Formula & Space group & System & Functional & Remark & Vacuum work function [eV] & expt. \\
\hline
tetragonal HfCo2Si2(1 0 0) & I4/mmm & film thickness 3.7 Å & DFT-PBE & - & 4.7 & - \\
tetragonal Au2NiPd(1 1 0) & P4/mmm & film thickness 6.2 Å & DFT-PBE & - & 5.2 & - \\
monoclinic MoW2GeSi5(0 1 0) & Cm & film thickness 4.5 Å & DFT-PBEsol & - & 4.6 & - \\
tetragonal MnLaSi(1 0 0) & P4/nmm & film thickness 8.0 Å & rVV10 & - & 3.2 & MnLaSi (P4/nmm): work function = 3.2 eV \\
FeSe & P4/nmm & sheet, 2 layers & DFT-PBEsol & doubtful & 4.4 & FeSe (P4/nmm): work function = 5.05 eV (on the (001) face, by laser photoemission, on a cleaved crystal) \\
WC-type tungsten mononitride(11-20) & - & film thickness 11.5 Å & DFT-PBE & - & 4.5 & WN (phase not stated): work function = 5 eV (capacitor top electrode material) \\
tetragonal ZnAgPt2(1 1 0) & P4/mmm & film thickness 8.1 Å & DFT-PBEsol & - & 5.0 & - \\
trigonal TaTiHfN3(11-20) & P3m1 & film thickness 6.1 Å & DFT-r2SCAN & - & 3.3 & - \\
PtTiSi2 & - & film, in (010) orientation,, thickness: approx. 9 Å, indexing: ordered cell & DFT-PBE & - & 4.8 & - \\
2H-tantalum disulfide & - & nanosheet, 4-layer-thick film & DFT-r2SCAN & - & 6.1 & TaS2 (P63/mmc): work function = 5.6 eV \\
hexagonal thallium (Tl) & P63/mmc & (0001) slab, film thickness 8.3 Å & DFT-PBE & - & 3.6 & Tl (hcp, P63/mmc): work function = 3.7 eV \\
tetragonal NbVO4(1 0 0) & I-4m2 & film thickness 5.8 Å & DFT-r2SCAN & - & 4.2 & - \\
rhombohedral PdRuSi4(11-20) & R-3m & film thickness 8.0 Å & DFT-PBE & doubtful: the cells may differ in a second way, such as a distortion that only some of them made, so their differences needn't come from the stated change & 4.8 & - \\
hexagonal MoWN2(11-20) & P-6m2 & film thickness 4.3 Å & r2SCAN+rVV10 & - & 4.4 & - \\
SnPd & - & film, in (100) orientation,, roughly 9 Å in thickness, outermost Sn sites occupied by Si & PW91 & - & 4.7 & - \\
monoclinic NiRuGe2(1 0 0) & P21 & film thickness 9.4 Å & DFT-PBEsol & - & 4.5 & - \\
W3Ge2Si4 & Fmm2 & (010) surface, 20.6 Å film & DFT (LDA) & - & 4.6 & - \\
trigonal Al2YGe2(11-20) & P-3m1 & film thickness 6.4 Å & DFT-PBEsol & - & 4.0 & - \\
orthorhombic TiZrSi2(1 0 0) & Pmn21 & film thickness 7.4 Å & PW91 & - & 3.8 & - \\
TaMoSe4 & Cm & sheet, 2 layers & optB88-vdW & - & 5.7 & - \\
tetragonal Ti5Te4(0 0 1) & I4/m & film thickness 5.6 Å & optB88-vdW & - & 4.1 & - \\
orthorhombic SnCuAg2(1 0 0) & Pmn21 & film thickness 9.5 Å & DFT-r2SCAN & - & 4.5 & - \\
AlGaSr & - & film, in (11-20) orientation,, roughly 11 Å in thickness, outermost Al sites occupied by Sn & DFT-PBE & - & 3.7 & - \\
orthorhombic Al2CuCo(0 1 0) & Cmmm & film thickness 9.8 Å & DFT-r2SCAN & - & 4.5 & - \\
TiRuO4 & Cmmm & (010) surface, 9.9 Å film & DFT-PBEsol & - & 5.5 & - \\
tantalum (Ta) & - & film, in (110) orientation,, thickness ≈ 9 Å & DFT-PBE & - & 4.8 & - \\
hcp palladium(10-10) & - & film thickness 4.8 Å & revPBE & - & 5.1 & Pd (Fm-3m): work function = 5.12 eV (given as minus the chemical potential of the bulk metal) \\
W2MoGe2Si4 & Fmm2 & (100) surface, 6.9 Å film & DFT-PBEsol & - & 4.4 & - \\
ZrTi3N4 & R-3m & (11-20) surface, 4.6 Å film & DFT-PBE & - & 3.1 & - \\
Ta3B2 & - & (100) film, about 9 Å thick, with Nb for the outermost Ta & DFT-PBE & - & 3.9 & - \\
orthorhombic SnAg3(1 0 0) & Pmmn & film thickness 4.8 Å & DFT-PBE & - & 4.4 & - \\
rhombohedral Mn3VO8 & R-3m & nanosheet, 1 monolayer & DFT-PBE & - & 6.7 & - \\